Calculated properties

compound; space group; case; experiment; theory; remark; result
BIr₂Mg₂; P4/mbm; -; -; DFT-r2SCAN; -; "density 10.32 g/cm³; energy above competing phases 107 meV/atom; cohesive energy 5.23 eV/atom; states at Fermi level 0.42 per eV per atom"
As₅STh₃; Pmmn; (001) facet; -; RPBE; -; "adsorption energy of OH by RPBE -0.14 eV; adsorption energy of H less that of OH by RPBE -0.05 eV"
HfWSe4Cl2; C2; -; -; r²SCAN+rVV10; -; calculated band gap 1.00 eV
RhS₁₄V₇; P-3; (0001) facet; -; DFT-r2SCAN; on the Rh side of (0001), with the saddle 0.20 eV below the gas; barrier to splitting gaseous H2 in r2SCAN 0 eV
Ho₂SrTe₄; R-3m; -; -; r²SCAN+rVV10; -; volume 34.7 Å³ per atom
chromium diboride; Pbam; -; CrB2 (P6/mmm): bulk modulus = 240.2 GPa (single crystal, 300 K, rectangular parallelepiped resonance); DFT-r2SCAN; -; bulk modulus 185 GPa
Ba₅Bi₂O₂; P4/mmm; -; -; DFT-HSE06; -; calculated band gap 0.71 eV
LTA-type zeolite silicon(IV) oxide; -; (111) facet; SiO2 (amorphous): ionisation energy = 9.4 eV; DFT-r2SCAN; -; ionization energy 8.51 eV
Cd₄STe₃; I-42m; -; -; r²SCAN+rVV10; -; "density 5.62 g/cm³; energy above competing phases 17 meV/atom; cohesive energy 2.56 eV/atom"
MgCr3N4; Cmmm; -; -; DFT-r2SCAN; -; bulk modulus 250 GPa
KO₈P₂Sb; R-3; -; -; DFT-r2SCAN; -; magnetic moment 0.00 μB per atom
Br₄LiTl; P2₁/c; -; -; r²SCAN+rVV10; -; "shear modulus 8 GPa; Young's modulus 20 GPa"